First-principles data

hybrid DFT (HSE06) run on rhombohedral Li4CrHf3S8 in R-3m, #166 finished: theoretical band-gap energy = 0.00 eV
DFT (r2SCAN) run on monoclinic Pd3Te2Se2 in C2/m, #12 finished: theoretical band-gap energy = 0.00 eV
hybrid DFT (HSE06) run on monoclinic C10H14O2 in P2_1, #4 finished: theoretical band-gap energy = 4.89 eV
DFT (r2SCAN) run on rhombohedral La4CeTh3N8 in R-3m, #166 finished: theoretical band-gap energy = 0.00 eV
hybrid DFT (HSE06) run on NaLiHSiB3O8 in P21/c finished: theoretical band-gap energy = 7.22 eV
hybrid DFT (HSE06) run on monoclinic CuPt2S4 in P2/m, #10 finished: theoretical band-gap energy = 0.90 eV
hybrid DFT (HSE06) run on TiSe2 in P-3c1 finished: theoretical band-gap energy = 0.22 eV [experiment: TiSe2 (P-3c1): band gap = 0.15 eV (film, 1 layer, 10 K, ARPES)]
hybrid DFT (HSE06) run on trigonal BiCdInCl6 in P-31c, #163 finished: theoretical band-gap energy = 3.54 eV
hybrid DFT (HSE06) run on monoclinic C16H12N2O5Zn in P2_1, #4 finished: theoretical band-gap energy = 3.63 eV
hybrid DFT (HSE06) run on tetragonal Ba2IrO4 in I4_1/acd, #142 finished: theoretical band-gap energy = 0.00 eV [experiment: Ba2IrO4 (I4/mmm): band gap = 0.11 eV (film, 295 K, optical absorption edge)]
hybrid DFT (HSE06) run on monoclinic SrIrCl6 in C2/m, #12 finished: theoretical band-gap energy = 1.15 eV
r²SCAN+rVV10 run on monoclinic K2Y2NpSe6 in C2/m, #12 finished: theoretical band-gap energy = 1.48 eV
DFT (r2SCAN) run on trigonal MgHfRh2Ga2 in P-3m1, #164 finished: theoretical band-gap energy = 0.00 eV
hybrid DFT (HSE06) run on RbTl2TaBr8 in P2/m finished: theoretical band-gap energy = 1.71 eV
hybrid DFT (HSE06) run on monoclinic Tm(SeO3)F in P2_1/c, #14 (remark: 4f levels left out) finished: theoretical band-gap energy = 5.86 eV
hybrid DFT (HSE06) run on monoclinic NaGaH3 in P2_1/c, #14 finished: theoretical band-gap energy = 4.34 eV